First-principles data

BiMnLaO (P4/nmm, no. 129), at a pressure of 4 GPa
functional: PBEsol
net moment: 0.00 μB/atom

SiSn (I-4m2, no. 119)
functional: PET-OMat-S (machine-learned potential)
volume: 22.0 Å³/atom

AlB3N4 (Imm2, no. 44), at a pressure of 1.5 GPa
functional: GFN1-xTB (tight binding)
volume: 10.4 Å³/atom

lonsdaleite (carbon)
functional: MACE-MPA-0 (machine-learned potential)
bulk modulus: 413 GPa
experiment: C (diamond, Fd-3m): bulk modulus = 440 GPa

NaSb (P4/mmm), on the lattice of NaBi
functional: PBE+D3
density of states within about 0.2 eV of the Fermi level: 0.378 states/eV per atom
mean Fermi velocity: 10.67 10⁵ m/s

ScInO3 (P63/mmc, no. 194)
functional: PBEsol
density: 5.398 g/cm³
mean distance to the nearest neighbour: 2.082 Å
lattice constant a: 3.431 Å
lattice constant c: 12.54 Å
mean distance from the In site to its 6 nearest neighbours: 2.230 Å

MoCrO3S3 (Pm)
functional: PET-OMAD-S+D3(BJ) (machine-learned potential)
shear modulus (Hill average): 5.51 GPa
Young's modulus (Hill average): 14.30 GPa
Poisson's ratio (Hill average): 0.297

anatase-type zirconium oxide
functional: PBEsol
density: 4.806 g/cm³
mean distance to the nearest neighbour: 2.065 Å
lattice constant a: 3.999 Å
lattice constant c: 10.65 Å
shortest distance from Zr to another atom: 2.065 Å
experiment: ZrO2 (phase not stated): density = 5.75 g/cm³ (ceramic, listed as bulk density)

AlGa2In2Sb5 (Imm2, no. 44), under biaxial strain of -3% in the (001) plane
functional: SevenNet-l3i5 (machine-learned potential)
energy relative to the unstrained cell: 9.322 meV/atom
mean in-plane stress, positive in tension: -1.552 GPa

ZrAlCN (P4/mmm, no. 123), under biaxial strain of +1.5% in the (001) plane
functional: PBE
volume: 11.5 Å³/atom

NbTaSe2S2I4, sheet, uniaxial strain of +3% in the sheet plane, transverse to the shortest primitive vector
functional: PBE
electron affinity: 3.63 eV

CoW5 (Cmmm, no. 65), at a pressure of 7.5 GPa
functional: PBEsol
net moment: 0.25 μB/atom

MoSSe (P-6m2, no. 187), at a pressure of 1 GPa
functional: GW (G₀W₀@PBE)
calculated band gap: 0.98 eV
experiment: MoSSe (P3m1): optical gap = 1.78 eV (film, 1 layer, 0 K, photoluminescence of the neutral exciton)

Bi (elemental bismuth) (Pmma, no. 51), relaxed from Pmma
functional: RPBE
mean Fermi velocity: 15.16 10⁵ m/s

Cu4MoTi (F-43m, no. 216)
functional: PET-OMat-S (machine-learned potential)
lowest optical phonon at the zone centre (negative if imaginary): 99.96 cm⁻¹

Fe2Si (P63/mmc)
functional: PBEsol
lattice constant a: 3.969 Å
lattice constant c: 4.827 Å
density: 7.049 g/cm³
mean distance to the nearest neighbour: 2.332 Å
shortest distance from Si to its first shell of neighbours: 2.291 Å
longest distance from Si to its first shell of neighbours: 2.590 Å
experiment: Fe2Si (phase not stated): density = 7 g/cm³